Computed values

* orthorhombic Ru2CuAl (Pmn21, no. 31): MACE-MPA-0 (machine-learned potential) energy of formation -0.1 eV per atom
* 1T-CrTe2 (P-3m1): LDA (remark: doubtful: it includes the strain energy of another functional's geometry) energy of formation -0.1 eV per atom
* monoclinic GaPN2O (Cm, no. 8): SevenNet-l3i5 (machine-learned potential) energy of formation -0.8 eV per atom
* orthorhombic ordered Zr0.25Ti0.75S2 (Cmmm, no. 65): PBE energy of formation -1.2 eV per atom
* Ni4SiGe3 (P21/m): optB86b-vdW (remark: doubtful: it includes the strain energy of another functional's geometry) energy of formation -0.4 eV per atom
* tetragonal MnGaSn (P4/nmm, no. 129): LDA energy of formation 0.0 eV per atom
* MgCdSn2O6 (R3): MACE-MPA-0 (machine-learned potential) energy of formation -1.9 eV per atom
* orthorhombic Pd4Ni2Sn3 (Amm2, no. 38): r2SCAN energy of formation -0.3 eV per atom
* rhombohedral Nd2AlGaO6 (R-3, no. 148): PBEsol energy of formation -3.0 eV per atom
* monoclinic PtNiAl2 (P21, no. 4): PET-OMat-S (machine-learned potential) energy of formation -0.8 eV per atom
* ZrSn2Se5S, isolated sheet: MACE-MPA-0+D3(BJ) (machine-learned potential) energy of formation -0.6 eV per atom
* GaSe (P63/mmc): PBE energy of formation -0.4 eV per atom [experiment: GaSe (P-6m2): formation enthalpy = -159 kJ/mol (298 K)]
* In4SnGeSi2O14 (Cm): LAK (remark: doubtful: it includes the strain energy of another functional's geometry) energy of formation -2.3 eV per atom
* hexagonal ordered Hf0.5Zr0.5N (P-6m2, no. 187): PBEsol (remark: doubtful: it includes the strain energy of another functional's geometry) energy of formation -1.9 eV per atom
* hexagonal VMoN2 (P-6m2, no. 187): optB88-vdW (remark: doubtful: it includes the strain energy of another functional's geometry) energy of formation -1.0 eV per atom
* rhombohedral Zn2SnSiO6 (R3, no. 146): SevenNet-l3i5+D3(BJ) (machine-learned potential) energy of formation -1.9 eV per atom
* SiGe3 (P3m1): PBEsol energy of formation 0.0 eV per atom
* rutile titania (P42/mnm, no. 136): AM05 (remark: doubtful: it includes the strain energy of another functional's geometry) energy of formation -3.1 eV per atom [experiment: formation enthalpy = -944 kJ/mol (rutile, 298 K)]
* In2AlSb3 (P3m1): LAK (remark: doubtful: it includes the strain energy of another functional's geometry) energy of formation -0.3 eV per atom
* HfZrAl (Ima2): PBE (remark: doubtful: it includes the strain energy of another functional's geometry) energy of formation -0.3 eV per atom
* tetragonal Cs2PbSnCl6 (P4/mmm, no. 123): PBEsol energy of formation -1.5 eV per atom
* trigonal Ga3AsSb2 (P3m1, no. 156): PBEsol energy of formation -0.2 eV per atom
* orthorhombic Cd3ZnTe2Se2 (Amm2, no. 38): AM05 energy of formation -0.4 eV per atom
* monoclinic BiSbSTe2 (C2/m, no. 12): PET-OMAD-S+D3(BJ) (machine-learned potential) energy of formation -0.2 eV per atom
* tetragonal InLiO (P4/mmm, no. 123): PW91 (remark: doubtful: it includes the strain energy of another functional's geometry) energy of formation -1.2 eV per atom
* tetragonal LaYB4C4 (P4/m, no. 83): PET-MAD-S 1.6 (machine-learned potential) energy of formation -0.6 eV per atom
* BiBr3 (C2/m), sheet, 1 layer: PBEsol+D3(BJ) (remark: doubtful: it includes the strain energy of another functional's geometry) energy of formation -0.9 eV per atom
* tetragonal germanium(IV) sulfide (P42/nmc, no. 137): MACE-MPA-0 (machine-learned potential) (remark: doubtful: it includes the strain energy of another functional's geometry) energy of formation -0.2 eV per atom [experiment: GeS2 (phase not stated): formation enthalpy = -125.4 kJ/mol (298 K)]
* TiPtSi (Pnma): PBEsol energy of formation -1.1 eV per atom
* monoclinic SnSiS2Se2 (Pm, no. 6): revPBE+D3(BJ) (remark: doubtful: it includes the strain energy of another functional's geometry) energy of formation -0.5 eV per atom
* orthorhombic CdZrNi2In (Cmmm, no. 65): PBEsol energy of formation -0.2 eV per atom
* cubic Co3Ir (Pm-3m, no. 221): PBEsol energy of formation 0.0 eV per atom